Simulation summary

compound & symmetry & system & method & remark & result & experimental value \\
\hline
orthorhombic SrPbO3 & Pnma & - & r2SCAN & - & formation energy per atom -1.93 eV atom⁻¹ & formation enthalpy = -949.4 kJ/mol (powder, 298.15 K, isoperibol solution calorimetry in 6M HCl) \\
Ta5Ge3 & I4/mcm & - & r²SCAN0 & - & lattice parameter along the a axis 6.598 Å; lattice parameter c 11.975 Å & a = 6.599, c = 12.01 Å (α) \\
CrP$_{4}$ (chromium tetraphosphide) & C2/c, no. 15 & - & optB88-vdW & - & mean atomic volume 15.2 Å³ per atom & - \\
hexagonal cadmium selenide & - & - & HSE06+D3 & the highest polar mode's & TO phonon frequency at Γ 177 cm^-1 & zone-centre TO phonon = 5.13 THz \\
AlVTe$_{2}$O$_{8}$ & P2$_{1}$/c, no. 14 & - & LDA & - & lattice parameter along the a axis 7.625 Å; b lattice parameter 4.767 Å; lattice parameter c 17.279 Å; beta 113.57 ° & a = 7.935 Å (298 K, X-ray diffraction, on the paper's own axes) \\
RbAuI$_{3}$ (rubidium gold iodide) & C2/m, no. 12 & - & r²SCAN+rVV10 & - & mean atomic volume 39.7 Å³ per atom & volume = 40.85 Å³/atom (295 K, diffraction) \\
KYbSiS4 & P21 & - & RPBE & in its own antiferromagnetic order & net spin moment 0.00 μB per atom & - \\
Heusler LiPd$_{2}$Ge & Fm$\bar{3}$m, no. 225 & - & optB88-vdW & - & formation energy per atom -0.58 eV atom⁻¹ & - \\
rock-salt strontium selenide & Fm$\bar{3}$m, no. 225 & - & HSEsol & - & shear modulus (isotropic average) 30.6 GPa; polycrystalline elastic modulus E 75.5 GPa; Poisson's ratio of a randomly oriented polycrystal 0.232; C$_{11}$ 109 GPa; C$_{12}$ 15.6 GPa; C$_{13}$ 15.6 GPa & - \\
orthoferrite YbFeO3 & Pnma & - & PBE0 & - & mean atomic volume 11.0 Å³ per atom & volume = 11.01 Å³/atom (diffraction) \\
tetragonal dimolybdenum nitride & - & - & r²SCAN+D3 & - & lattice parameter along the a axis 4.241 Å; lattice parameter c 7.887 Å & a = 4.21, c = 8.06 Å (tetragonal) \\
fluorite thoria & - & - & SCAN & - & formation energy per atom -4.19 eV atom⁻¹ & formation enthalpy = -292 kcal/mol, or -4.22 eV/atom (fluorite) \\
AuCu3-type uranium trialuminide & - & - & RPBE & - & formation energy per atom -0.18 eV atom⁻¹ & formation enthalpy = -105 kJ/mol (give or take 0.024, at 293 K, by solution calorimetry) \\
alpha-sodium trioxovanadate(V) & C2/c, no. 15 & - & vdW-DF3-opt2 & - & formation energy per atom -2.46 eV atom⁻¹ & formation enthalpy = -1145 kJ/mol (monoclinic, 298 K) \\
YTe$_{3}$ (yttrium tritelluride) & Cmcm, no. 63 & - & vdW-DF2 & - & formation energy per atom -0.85 eV atom⁻¹ & - \\
A15 Nb$_{3}$Ir & - & - & vdW-DF3-opt2 & - & net spin moment 0.00 μB per atom & - \\
SrB$_{4}$O$_{7}$ (strontium tetraborate) & Pmn2$_{1}$, no. 31 & - & PBE0 & - & calculated E$_{g}$ 9.96 eV & optical gap = 10.33 eV (orthorhombic Pmn21, optical absorption edge) \\
L12 trinickel aluminide & - & - & BLYP & - & lattice parameter along the a axis 3.614 Å & a = 3.57 Å (property table) \\
Ba$_{3}$Bi$_{2}$TeO$_{9}$ & P$\bar{3}$c1, no. 165 & - & HSE06 & - & formation energy per atom -1.92 eV atom⁻¹ & - \\
Ca$_{2}$InNbO$_{6}$ (calcium indium niobium oxide) & P2$_{1}$/c, no. 14 & r2SCAN-D4 optimized structure & r2SCAN & - & electronic contribution to the dielectric constant 4.38 & - \\
Fe2P-type Pt2Ge & P-62m & - & r²SCANh & - & lattice parameter along the a axis 6.685 Å; lattice parameter c 3.561 Å & a = 6.68, c = 3.53 Å (Fe2P type) \\
green phase Y211 & - & - & PBE+D3 & - & lattice parameter along the a axis 12.149 Å; b lattice parameter 5.657 Å; lattice parameter c 7.152 Å & a = 12.175, b = 5.659, c = 7.129 Å (293 K, diffraction, on the paper's own axes) \\
CrB-type yttrium monosilicide & - & - & vdW-DF-cx & - & lattice parameter along the a axis 4.248 Å; b lattice parameter 10.486 Å; lattice parameter c 3.816 Å & a = 4.25 Å (on the paper's own axes) \\
trigonal LN & - & - & r²SCAN0 & - & ε(0) 33.1 & static permittivity = 28 (single crystal, 298 K, component along modulating field) \\
Cu3PS4 & Pmn21 & - & r²SCAN0 & - & formation energy per atom -0.48 eV atom⁻¹ & - \\
orthorhombic dimolybdenum carbide & - & - & PBE0 & - & mean atomic volume 12.2 Å³ per atom & - \\
3R-zirconium dichloride & - & - & r²SCAN0 & - & formation energy per atom -2.01 eV atom⁻¹ & ZrCl2 (phase not stated): formation enthalpy = -120 kcal/mol (single crystal, 298.15 K) \\
MnPS$_{3}$ (manganese phosphorus trisulfide) & C2/m, no. 12 & - & rev-vdW-DF2 & in its own antiferromagnetic order & net spin moment 0.00 μB per atom & - \\
β-CdTeO3 & Pnma & - & revTPSS & - & lattice parameter along the a axis 7.396 Å; b lattice parameter 14.563 Å; lattice parameter c 11.077 Å & a = 7.458, b = 14.522, c = 11.046 Å (293 K, diffraction, on the paper's own axes) \\
cubic perovskite potassium manganese trifluoride & - & - & PBE+D3 & - & lattice parameter along the a axis 4.225 Å & a = 4.189 Å (298 K, diffraction) \\
rock-salt LaSb & Fm-3m & - & LDA & - & formation energy per atom -1.26 eV atom⁻¹ & formation enthalpy = -261.1 kJ/mol (300 K, direct-reaction isoperibol calorimetry) \\
rhombohedral bismuth(III) telluride & - & using the r2SCAN-rVV10 relaxed structure & evGW0 & - & calculated E$_{g}$ 0.90 eV & band gap = 0.14 eV (rhombohedral, ceramic, 300 K, FTIR optical absorption) \\